DFT (r2SCAN) run on intermetallic Sc3Au2Zn (P4/mmm) finished: volume = 19 Å³/atom
Tersoff (force field) run on GeSi3 (P-4m2), external pressure of 1.5 GPa finished: volume = 20 Å³/atom
PET-MAD-S 1.6 (machine-learned potential) run on intermetallic PtPdAgGa (Cmm2) finished: volume = 15 Å³/atom
DFT (r2SCAN) run on HfSnO4 (hafnium tin oxide) (Cmmm), (001) biaxial strain, ε = +1% finished: volume = 12 Å³/atom
HSE06+D3(BJ) run on HfSnSe2Te2 (C2/m) finished: volume = 27 Å³/atom
DFT-PBEsol run on ZrTiCu (P4/nmm) finished: volume = 17 Å³/atom
DFT (r2SCAN) run on BaBiSe3 (C2/m) finished: volume = 35 Å³/atom [experimental value: BaBiSe3 (P212121): volume 30.14 Å³/atom (diffraction)]
optPBE-vdW run on Si6C4SnGe (Cm) finished: volume = 15 Å³/atom
SOGGA run on Ba3MgO (barium magnesium oxide) (Pm-3m), (001) biaxial strain, ε = -1% finished: volume = 33 Å³/atom
PET-OMat-S+D3(BJ) (machine-learned potential) run on Be2Al2Si2P5N (P1) finished: volume = 16 Å³/atom
SevenNet-l3i5 (machine-learned potential) run on LiGdPtGe2 (lithium gadolinium platinum germanide) (I-4m2) finished: volume = 18 Å³/atom
HSE12s run on intermetallic NbMo2In9 (Fmmm) finished: volume = 20 Å³/atom
MACE-MPA-0 (machine-learned potential) run on intermetallic Cr2Mn3Al (P4/mmm) finished: volume = 12 Å³/atom
PET-MAD-S 1.6 (machine-learned potential) run on In2AlGaSe4 (indium aluminum gallium selenide) (P1), (001) biaxial strain, ε = +1.6% finished: volume = 28 Å³/atom
DFT (r2SCAN) run on intermetallic ZrPd2Mg (P63/mmc) finished: volume = 18 Å³/atom
DFT (r2SCAN) run on Sc4NbTe4 (C2/m) finished: volume = 26 Å³/atom
DFT (r2SCAN) run on Cs2MgPbSe4 (cesium magnesium lead selenide) (I-42m) finished: volume = 34 Å³/atom
DFT (r2SCAN) run on intermetallic Ti3NiCu8 (P-3m1) finished: volume = 13 Å³/atom
DFT (r2SCAN) run on intermetallic Ti2Bi (I4/mmm) finished: volume = 20 Å³/atom
r²SCAN+rVV10 run on intermetallic MoCo (P4/mmm) finished: volume = 13 Å³/atom
hybrid DFT (HSE06) run on PNO (Cc), +2% biaxial strain in the (001) plane finished: volume = 13 Å³/atom
DFT (r2SCAN) run on CaSWO6 (P3) finished: volume = 14 Å³/atom
SG4 run on Ca4AuGa (P4/mmm) finished: volume = 29 Å³/atom
r²SCAN-L run on SrCaO2 (strontium calcium oxide) (P4/mmm), external pressure of 8 GPa finished: volume = 15 Å³/atom